Computed values

Co3 Ir1 in Pm-3m, no. 221; r2SCAN+rVV10 (remark: doubtful: it includes the strain energy of another functional's geometry); formation energy: 0.04 eV atom⁻¹
Al2 Ni1 Ru1 in P4/mmm, no. 123; PBEsol; formation energy: -0.68 eV atom⁻¹
LiZn3 in P63/mmc; PBEsol+D3(BJ) (remark: doubtful: it includes the strain energy of another functional's geometry); formation energy: -0.16 eV atom⁻¹
ordered Cs0.75Rb1.25O in Cm, no. 8; PBEsol; formation energy: -0.99 eV atom⁻¹
MnP-type NiSi in Pnma; PBE (remark: doubtful: it includes the strain energy of another functional's geometry); formation energy: -0.46 eV atom⁻¹ [experiment: formation enthalpy -20.6 kcal/mol (298 K)]
Hf2 O8 Si1 Sn1 in P-1, no. 2; PBE; formation energy: -2.66 eV atom⁻¹
titanium disulphide (TiS2) in P-3m1, no. 164; r²SCAN (remark: doubtful: it includes the strain energy of another functional's geometry); formation energy: -1.49 eV atom⁻¹ [experiment: formation enthalpy -407 kJ/mol (powder, thermochemical tables of Kubaschewski et al.)]
Ru1 Si1 Zr1 in P-62m, no. 189; r²SCAN (remark: doubtful: it includes the strain energy of another functional's geometry); formation energy: -0.99 eV atom⁻¹
C5 Ge1 Pb1 Si3 in R3m, no. 160; PBEsol; formation energy: 0.36 eV atom⁻¹
titanium orthosilicate (TiSiO4) in Cmmm, no. 65; SCAN (remark: doubtful: it includes the strain energy of another functional's geometry); formation energy: -3.12 eV atom⁻¹
rock-salt ZrN in Fm-3m; LDA (remark: doubtful: it includes the strain energy of another functional's geometry); formation energy: -2.18 eV atom⁻¹ [experiment: formation enthalpy -365.5 kJ/mol (B1)]
Cd1 Cu1 Se2 in R3m, no. 160; PBE (remark: doubtful: it includes the strain energy of another functional's geometry); formation energy: -0.29 eV atom⁻¹